LDA predicts that orpiment (As2S3) (remark: doubtful: it includes the strain energy of another functional's geometry) has a ΔH_f of -0.19 eV atom⁻¹. Experimentally, it has a formation enthalpy of -92 kJ/mol, or -0.19 eV per atom (with the value derived for the crystal, at 298 K, by fluorine combustion calorimetry).

PBE+D3(BJ) predicts that Ta2Se5 in C2/m has a ΔH_f of -0.59 eV atom⁻¹.

LDA predicts that ZrVCoSi2 in I-4m2, tetragonal (remark: doubtful: it includes the strain energy of another functional's geometry) has a ΔH_f of -0.62 eV atom⁻¹.

PET-OMAD-S+D3(BJ) (machine-learned potential) predicts that MgCd2ZnS4 in Cm has a ΔH_f of -0.91 eV atom⁻¹.